Calculated properties

PBE+D3(BJ) run on NbSnS4 in P2/m finished: formation enthalpy = -0.8 eV atom⁻¹
DFT (PBEsol) run on SnWS2Te2 in P3m1 (remark: doubtful: it includes the strain energy of another functional's geometry) finished: formation enthalpy = -0.2 eV atom⁻¹
MACE-MPA-0 (machine-learned potential) run on Li2PbTiO4 in I-4m2 finished: formation enthalpy = -2.1 eV atom⁻¹
DFT (PBEsol) run on SrNbO3 in Cmcm finished: formation enthalpy = -2.8 eV atom⁻¹
DFT (PBE) run on Sr2TiSnO6 in P4/mmm finished: formation enthalpy = -2.7 eV atom⁻¹
LAK run on alpha-RbAlF4 in P4/mbm (remark: doubtful: it includes the strain energy of another functional's geometry) finished: formation enthalpy = -3.7 eV atom⁻¹
PET-OMat-S (machine-learned potential) run on SiGe in Pm finished: formation enthalpy = 0.0 eV atom⁻¹
PBE+U run on CoTi3O7 in R-3 finished: formation enthalpy = -3.0 eV atom⁻¹
DFT (PBEsol) run on Pb2ScTaO6 in P4/mmm finished: formation enthalpy = -2.5 eV atom⁻¹
DFT-LDA run on WSe3 in P4/nmm (remark: doubtful: it includes the strain energy of another functional's geometry) finished: formation enthalpy = 0.3 eV atom⁻¹
PBE+D3(BJ) run on ordered Mg0.6Zn0.4O in R-3m (remark: doubtful: it includes the strain energy of another functional's geometry) finished: formation enthalpy = -2.2 eV atom⁻¹
MACE-MPA-0 (machine-learned potential) run on InGa2P3 in Imm2 finished: formation enthalpy = -0.3 eV atom⁻¹
DFT (PBEsol) run on Hf2MoSi6 in I4/mmm finished: formation enthalpy = -0.5 eV atom⁻¹
DFT (PBEsol) run on ordered Na0.5Li0.5TaS3 in Cmmm finished: formation enthalpy = -0.9 eV atom⁻¹
DFT (PBE) run on beta-SiC (remark: doubtful: it includes the strain energy of another functional's geometry) finished: formation enthalpy = -0.3 eV atom⁻¹; vs expt.: formation enthalpy -73.1 kJ/mol (give or take 0.033, at 298 K)
DFT (PBEsol) run on WO3 in P21/c finished: formation enthalpy = -2.2 eV atom⁻¹; vs expt.: WO3 (monoclinic, P21/c): formation enthalpy -842.7 kJ/mol (298 K)
DFT (PBE) run on KLaBi in I4/mmm finished: formation enthalpy = -0.6 eV atom⁻¹
DFT (PBE) run on Pt3CoAl4 in R3 (remark: doubtful: it includes the strain energy of another functional's geometry) finished: formation enthalpy = -0.8 eV atom⁻¹
optB88-vdW run on GeBi2Se2Te2 in Imm2 finished: formation enthalpy = -0.1 eV atom⁻¹
PBE+U run on Eu3Ru6Al2 in Im-3m finished: formation enthalpy = 0.0 eV atom⁻¹
r2SCAN meta-GGA run on BaLi2SnSe4 in I-42m (remark: doubtful: it includes the strain energy of another functional's geometry) finished: formation enthalpy = -1.4 eV atom⁻¹
PBE+U run on FeGaAlO4 in Imma finished: formation enthalpy = -2.4 eV atom⁻¹
r2SCAN meta-GGA run on cubic VO (remark: not the ground state; doubtful) finished: formation enthalpy = -1.7 eV atom⁻¹; vs expt.: formation enthalpy -431.8 kJ/mol (face-centred cubic, 298 K)
DFT (PBEsol) run on La2NiAlO6 in P4/mmm finished: formation enthalpy = -2.8 eV atom⁻¹
optB88-vdW run on In6Sb5Bi in P-4m2 finished: formation enthalpy = -0.1 eV atom⁻¹
DFT-LDA run on MgSnGe2O4 in I4mm finished: formation enthalpy = -1.6 eV atom⁻¹
DFT (PBE) run on DyCo4P2 in P42/mnm finished: formation enthalpy = -0.8 eV atom⁻¹
DFT-LDA run on cotunnite-type BaF2 (remark: doubtful: it includes the strain energy of another functional's geometry) finished: formation enthalpy = -4.2 eV atom⁻¹; vs expt.: BaF2 (Fm-3m): formation enthalpy -1200 kJ/mol (298 K)
rev-vdW-DF2 run on ordered SnS0.75SeTe0.25 in P3m1 finished: formation enthalpy = -0.3 eV atom⁻¹
DFT (PBE) run on NbSiC2 in P63mc finished: formation enthalpy = 0.1 eV atom⁻¹
PBE+U run on TlCrF5 in Pmn21 finished: formation enthalpy = -2.6 eV atom⁻¹
WC run on Li2Co3VO8 in R-3m (remark: doubtful: it includes the strain energy of another functional's geometry) finished: formation enthalpy = -1.7 eV atom⁻¹